Task: estimate the DFT-PBEsol result for NaLaTi2O6 (sodium lanthanum titanate) in P4/mmm (+0.8% [110] uniaxial strain).
Answer: atomic volume 11.6 Å^3/atom

Q: What does DFT-PBEsol give for intermetallic TiAgIr2 in P4/mmm?
A: The atomic volume is 14.6 Å^3/atom.

As measured, unstrained MoN (P63mc) has a volume of 10.01 Å³/atom (diffraction).
Task: estimate the PET-MAD-S 1.6 (machine-learned potential) result for NiAs-type molybdenum mononitride in P6_3/mmc (-1.2% [0001] uniaxial strain).
Answer: atomic volume 10.0 Å^3/atom

Experiment gives Ti2N (I41/amd) a volume of 12.58 Å³/atom (diffraction).
Task: estimate the DFT-PBEsol result for delta′-Ti2N in I41/amd.
Answer: atomic volume 12.3 Å^3/atom

Q: What does PET-OMat-S+D3(BJ) (machine-learned potential) give for GaAl3N4 in Cm (-1.2% biaxial strain in the (001) plane)?
A: The atomic volume is 10.5 Å^3/atom.

Q: What does DFT-PBEsol give for lutetium yttrium aluminum oxide (LuYAl2O6) in P4/mmm (under 4 GPa pressure)?
A: The atomic volume is 9.6 Å^3/atom.

Q: What does MACE-MPA-0 (machine-learned potential) give for Sc2Li2SiGe3O12 in P1?
A: The atomic volume is 12.3 Å^3/atom.

When VO2 (P21/c) is measured, the volume is 9.79 Å³/atom (diffraction).
Q: What does DFT-PBE give for VO2 in Pnma?
A: The atomic volume is 16.1 Å^3/atom.

Task: estimate the DFT-PBEsol result for intermetallic RuCu in Cmmm.
Answer: atomic volume 12.8 Å^3/atom

Task: estimate the DFT-PBE result for Nb2VGeSi5 in I4mm.
Answer: atomic volume 14.5 Å^3/atom

Q: What does PBE+D3(BJ) give for zinc tin oxide (ZnSnO2) in I4mm?
A: The atomic volume is 16.2 Å^3/atom.

Q: What does AM05 give for strontium calcium oxide (SrCaO2) in R-3m (under 4 GPa pressure)?
A: The atomic volume is 14.8 Å^3/atom.

When Cu (Fm-3m) is measured, the volume is 11.81 Å³/atom (diffraction).
Task: estimate the WC result for Cu (copper) in Fd-3m.
Answer: atomic volume 12.0 Å^3/atom

Task: estimate the optB88-vdW result for Y4PN3 in Pm-3m.
Answer: atomic volume 16.9 Å^3/atom

Q: What does DFT-PBE give for barium titanium tantalum oxide (Ba2TiTaO6) in P4/mmm?
A: The atomic volume is 13.5 Å^3/atom.

When Fe3Ga (Pm-3m) is measured, the volume is 12.45 Å³/atom (diffraction).
Q: What does DFT-PBE give for L12 Fe3Ga in Pm-3m (no spin)?
A: The atomic volume is 11.4 Å^3/atom.

Task: estimate the DFT-PBE result for intermetallic Li2HfTa in Pmm2.
Answer: atomic volume 19.1 Å^3/atom

Q: What does DFT-PBE give for tungsten molybdenum nitride (WMo7N8) in Cm ((010) plane strained biaxially by -3%)?
A: The atomic volume is 9.8 Å^3/atom.

In the lab, TaIr3 (Pm-3m) shows a volume of 14.70 Å³/atom (diffraction).
Task: estimate the MS2 result for L12 TaIr3 in Pm-3m.
Answer: atomic volume 14.6 Å^3/atom

Q: What does Stillinger-Weber (force field) give for Zn5S3Te2 in C2?
A: The atomic volume is 23.3 Å^3/atom.

Task: estimate the PET-OMat-S (machine-learned potential) result for Mn2PI in R-3m (remark: not the ground state).
Answer: atomic volume 18.8 Å^3/atom

As measured, unstrained FeCo (Pm-3m) has a volume of 11.66 Å³/atom (diffraction).
Task: estimate the DFT-PBEsol result for B2 FeCo in Pm-3m ((001) plane strained biaxially by -2.4%).
Answer: atomic volume 10.8 Å^3/atom

Q: What does rVV10 give for CrBr2 (chromium(II) bromide) in C2/m (under 3 GPa pressure) (remark: not the ground state)?
A: The atomic volume is 24.4 Å^3/atom.

Task: estimate the PBE+D3 result for Al2PAs in P3m1 (-1.5% biaxial strain in the (11-20) plane).
Answer: atomic volume 21.4 Å^3/atom